DFT results

CuPt-ordered InAs0.5Sb0.5
functional: SevenNet-l3i5 (machine-learned potential)
volume: 33.1 Å³/atom

trigonal Al6N5P (P3m1), (0001) plane strained biaxially by +1%
functional: DFT-r2SCAN
density of states within about 0.4 eV of the Fermi level: 0.034 states/eV per atom
energy relative to the unstrained cell: 2.463 meV/atom
mean in-plane stress, positive in tension: 3.429 GPa

BiNbAs2Cl2 (P-6m2)
functional: PBE+D3(BJ)
energy of formation: -0.21 eV/atom

tetragonal BaSrZr2O6 (P4/mmm)
functional: DFT-r2SCAN
volume: 14.6 Å³/atom

monoclinic Na3LiV8O16 (Pm)
functional: DFT-r2SCAN
largest spin moment on one atom: 1.730 μB

tetragonal Ag3Cu3N2 (P-4m2), uniaxial [110] strain of -1.5%
functional: DFT (LDA)
mean electron mass: 0.62 m_e

orthorhombic PdZnPb8 (C222), (010) plane strained biaxially by +2.4%
functional: DFT-PBEsol
remark: doubtful: the k-mesh, or the interpolation on it, may be too coarse
density of states within about 0.2 eV of the Fermi level: 0.502 states/eV per atom

rutile molybdenum dioxide
functional: LAK
density of states within about 0.2 eV of the Fermi level: 0.184 states/eV per atom
spin polarisation near the Fermi level: 100 %
largest spin moment on one atom: 1.887 μB

trigonal PdNiAu2Sn4 (P-3m1)
functional: DFT-PBE
density of states within about 0.2 eV of the Fermi level: 0.409 states/eV per atom

monoclinic PtPdNi2Si4 (Pm), (010) plane strained biaxially by +2.4%
functional: DFT-PBEsol
density of states within about 0.2 eV of the Fermi level: 0.303 states/eV per atom
mean in-plane stress, positive in tension: 4.179 GPa

MoReS4, freestanding sheet, in-plane strain: +0.8%, biaxial
functional: DFT-PBE
density of states within about 0.2 eV of the Fermi level: 0.578 states/eV per atom
energy relative to the unstrained cell: 1.186 meV/atom
mean in-plane stress, positive in tension: 0.667 N/m

chalcopyrite copper indium diselenide (I-42d), (001) plane strained biaxially by -0.75%
functional: DFT-PBEsol
lattice constant a: 5.724 Å
lattice constant c: 11.72 Å
density: 5.816 g/cm³
mean distance to the nearest neighbour: 2.448 Å
shortest distance from Se to its first shell of neighbours: 2.392 Å
longest distance from Se to its first shell of neighbours: 2.615 Å
measured: unstrained CuInSe2 (I-42d): density = 5.75 g/cm³; unstrained CuInSe2 (I-42d): a = 5.788, c = 11.604 Å (diffraction)